Calculated properties

Rb3TiF7 in P4/mbm, -0.5% uniaxial strain along [100] by DFT (PBE) -> mean atomic volume 18.9 Å^3/atom [expt.: unstrained Rb3TiF7 (P4/mbm): volume = 18.28 Å³/atom (diffraction)]
AuB$_{3}$P$_{3}$ in Pm by DFT (PBE) -> mean atomic volume 16.6 Å^3/atom